PBEsol predicts that F_N in hexagonal CN2Nb2W (P-6m2) (1 in 8) has a density of states within about 0.4 eV of the Fermi level of 0.337 states/eV per atom.
r²SCAN gives Zr_Y in monoclinic S2Y (C2/m) (1 in 8) a lattice constant a of 8.837 Å, a lattice constant b of 4.230 Å, a lattice constant c of 7.280 Å, a mean distance from the doped site to its 7 nearest neighbours of 2.703 Å and a change in volume per atom of -1.812 %.
r2SCAN+SOC gives orthorhombic AuTa5(100) surface (Cmmm) (3.4 Å film) a work function of 3.81 eV.
MACE-MPA-0 (machine-learned potential) gives V2FePt5 (Cmmm) a bulk modulus of 245 GPa.
TM predicts that V_Se⁰ in cubic Ga3Se4 (P-43m) (28-atom cell, Se-rich) (remark: doubtful: it includes the strain energy of another functional's geometry) has a formation energy of -0.81 eV.
r²SCAN gives the (110) surface of MgY3Pd2CuAl2 (Amm2) (7.5 Å film) a work function of 3.26 eV.
LDA gives S_O (2-fold site) in Ge2InNaO6 pyroxene (1 in 24) a computed widest gap near the Fermi level of 1.903 eV and a computed gap between filled and empty levels of 1.903 eV.
PBEsol gives Nb_Ti in tetragonal Ag2Cs2S4Ti (P4_2/mcm) (1 in 4) a substitution energy of 2.08 eV.
OFR2 gives tetragonal Al2Mg6Sr (P4/mmm) a density of states within about 0.4 eV of the Fermi level of 0.444 states/eV per atom.
LDA predicts that monoclinic AlCuSSe (Cc) (remark: doubtful: it includes the strain energy of another functional's geometry) has a formation energy of -0.77 eV per atom.
PET-MAD-S 1.6 (machine-learned potential) gives Hf_i⁰ in orthorhombic Bi2Hf3Pd4Sb2 (Fmm2) (33-atom cell, from the pure elements) a formation energy of -0.19 eV.
MACE-MPA-0 (machine-learned potential) gives La_Y (site 1 of 2) in monoclinic GaTe5Y6 (C2/m) (1 in 18) a substitution energy of -0.31 eV.
PBEsol predicts that orthorhombic CdCu4HgSn2Te8 (Amm2) has an energy of mixing from Cu2CdSnTe4 and Cu2HgSnTe4 in the I-42m structure of -0.049 meV/atom.
HSE06 gives Al_Si in trigonal Si3Zr5 (P-31m) (1 in 18) a density of states within about 0.4 eV of the Fermi level of 0.371 states/eV per atom.
optB88-vdW predicts that IrPdSi2 (P21/m) has a computed band gap of 0.00 eV.
HSE06 predicts that Co_Ni⁰ in trigonal Co2NiPt3 (P-3) (36-atom cell, from the pure elements) (remark: doubtful: it includes the strain energy of another functional's geometry) has a formation energy of -0.36 eV.
r²SCAN predicts that V_Hf⁰ (site 3 of 4) in orthorhombic C3Hf4N3Zr2 (Pmm2) (24-atom cell, from the pure elements) has a formation energy of 6.21 eV.
WC gives a neutral La vacancy (next to 9 Te) in La4SbTe7 (P-4m2) (24-atom cell, from the pure elements) (remark: doubtful: it includes the strain energy of another functional's geometry) a formation energy of 5.81 eV.
PBEsol gives tetragonal CoNb8(100) surface (I4/mmm) (14.4 Å film) a mean distance to the nearest neighbour of 2.684 Å, a distance between the film's outermost nuclei of 12.57 Å and a shortest distance between two atoms of 2.492 Å.
r2SCAN+D3(BJ)-ATM gives orthorhombic Ca2MgSe3 (Immm) a hole mass (harmonic mean over directions) of 0.464 m_e.
LAK gives orthorhombic InN2Sc (Pmc2_1) an electron effective mass of 0.36 electron masses.
PET-OMAD-S (machine-learned potential) predicts that Ni3Ti-type Pd3Zr(0001) surface (16.1 Å film) has a surface energy of 1.71 J/m².
HSE06 gives the (11-20) surface of MgPbSe2 (R3m) (10.0 Å film) an ionization energy of 5.22 eV.
rVV10 gives a neutral Al-on-Cr antisite in V3Cr2Al2 (R-3m) (28-atom cell, from the pure elements) (remark: doubtful: it includes the strain energy of another functional's geometry) a formation energy of -0.18 eV.
PET-OMat-S (machine-learned potential) gives monoclinic AgSbTe (C2/m) a bulk modulus of 28 GPa.
B3LYP predicts that Ba2V2O7 (C2/m) has a computed widest gap near the Fermi level of 5.154 eV and a computed gap between filled and empty levels of 5.154 eV. In experiments on Ba2V2O7 (P-1), the band gap is 3.09 eV (powder, UV-visible absorption edge).
N12 predicts that Ga_Mg in post-perovskite GeMgO3 (1 in 6) (remark: doubtful) has a net spin moment of the cell of 0.332 μB and a largest spin moment on one atom of 0.125 μB.
HISS gives tetragonal CdGeK2Se4(100) surface (I-42m) (7.9 Å film) an ionization energy of 6.71 eV.
r²SCAN gives Na_Nb in L21 AlCo2Nb (1 in 8) a substitution energy of 3.49 eV.
HSE06 predicts that Ga_Ge in orthorhombic Ag2GeSiTe4 (Fmm2) (1 in 4) (remark: doubtful: it includes the strain energy of another functional's geometry) has a substitution energy of -0.43 eV.
PBEsol gives Pb_Al (9-fold site) in monoclinic Al3Cu2La3 (P2_1/m) (1 in 12) a density of states within about 0.4 eV of the Fermi level of 0.782 states/eV per atom.
r2SCAN+D3(BJ) predicts that Bi_Sn in berndtite (S2Sn) (P-3m1) (1 in 9) (remark: doubtful) has a net spin moment of the cell of 0.924 μB.